Calculated properties

## As4Ba3In2 (space group C2/m)
HSE06 results
theoretical band gap: 0.58 eV

## AgAu2Nb, thin film exposing the (110) face, ≈8-Å-thick layer
SOGGA results
theoretical band gap: 0.00 eV

## Hg2Zn2SeTe3 (space group P3m1), (11-20) surface, 6.6 Å film
EV93 results
theoretical band gap: 1.59 eV

## calcium magnesium dioxide (CaMgO2), thin film exposing the (010) face, ca. 9 Å thick, outermost magnesium exchanged for zinc
HSE06 results
theoretical band gap: 3.74 eV

## SSeSn (space group C2/m)
PBEsol+D3(BJ) results
theoretical band gap: 0.85 eV
experimental value: SSeSn (alloy, P-3m1): band gap 1.59 eV (nanostructure, diffuse reflectance)

## Cs2Pb2STe2(010) surface (space group C2/m), thickness t = 7.9 Å
HSE06 results
theoretical band gap: 2.21 eV

## Ru3As2 (space group P-3m1)
r2SCAN results
theoretical band gap: 0.00 eV

## Fe2Sb3(10-11) surface (space group R-3c), thickness t = 7.8 Å
HSE06 results
theoretical band gap: 0.00 eV

## Al3Ga2P3Sb2 (space group Cm)
HSE06 results
theoretical band gap: 1.29 eV

## La4AsN3 (space group Pm-3m)
r2SCAN results
theoretical band gap: 0.21 eV

## Pt5Sn (space group C2/m), (100) surface, 8.3 Å film
PBEsol results
theoretical band gap: 0.00 eV

## Ba2Cu2O3, thin film exposing the (100) face, slab thickness of about 13 Å, indexed in the ordered cell, Ba atoms nearest the surface replaced with Pb
HISS results
theoretical band gap: 2.31 eV

## Bi2CsPtRb (space group Cmcm)
evGW0@PBEsol results
theoretical band gap: 0.74 eV

## Be2Hg9MgS6Te6 (space group Cm)
optB86b-vdW results
theoretical band gap: 0.00 eV

## FePd3 (space group R-3m), (11-20) surface, 5.4 Å film
HSE06 results
theoretical band gap: 0.00 eV
experimental value: bulk FePd3 (Pm-3m): band gap 0 eV (a metal, no gap)

## Cu7Al6 (space group R-3m)
r2SCAN+D3(BJ) results
theoretical band gap: 0.00 eV

## SrRh2Zn2 (space group I4/mmm), (100) surface, 10.6 Å film
PBEsol+DMFT results
theoretical band gap: 0.00 eV

## Br2Pb2Se (space group R-3m)
HSE06 results
theoretical band gap: 2.04 eV

## YRuSi (space group P4/nmm), (100) surface, 18.7 Å film
HSE06 results
theoretical band gap: 0.00 eV

## magnesium boronitride (Mg3BN3) (space group P4/mmm), (110) slab, thickness t = 6.5 Å
HSE12s results
theoretical band gap: 1.63 eV

## CaFeNiSi2(100) surface (space group I-4m2), thickness t = 5.8 Å
HSE06 results
theoretical band gap: 0.00 eV

## La2Al2Ge (space group Cmcm), (100) surface, 8.2 Å film
rMS-RPBEl results
theoretical band gap: 0.00 eV

## LaCu2SnSb, (110) film, about 9 Å thick ({100} on the underlying tetragonal axes), with Ag for the outermost Cu
BLYP results
theoretical band gap: 0.00 eV

## orthorhombic silicon diarsenide, two-dimensional (2D) nanosheet, 3-layer slab
rVV10 results
theoretical band gap: 0.88 eV

## Al3PtTaTi(010) surface (space group Amm2), thickness t = 11.6 Å
r2SCAN+SOC results
theoretical band gap: 0.00 eV

## MoPdTa2(110) surface (space group P4/mmm), thickness t = 9.1 Å
HSEsol results
theoretical band gap: 0.00 eV

## β-cristobalite silicon dioxide (space group I-42d)
r2SCAN results
theoretical band gap: 6.52 eV
experimental value: SiO2 (quartz, P3121): band gap 9.0 eV (approximate)

## CsErS2 (space group R-3m)
HSE06 results
theoretical band gap: 0.45 eV

## GeTe2 (space group I-42d)
HSE06 results
theoretical band gap: 0.24 eV
experimental value: GeTe2 (phase not stated): optical gap 0.82 eV (film, annealed at 100 °C, partly crystallised, Tauc plot)

## Ni2Rh7(0001) surface (space group P-31m), thickness t = 12.8 Å
PBEsol+DMFT results
theoretical band gap: 0.00 eV

## Hf5Zn3(110) surface (space group P4/mmm), thickness t = 9.0 Å
HSE06 results
theoretical band gap: 0.00 eV

## KRbSe5(010) surface (space group Cm), thickness t = 16.8 Å
HSE06 results
theoretical band gap: 1.72 eV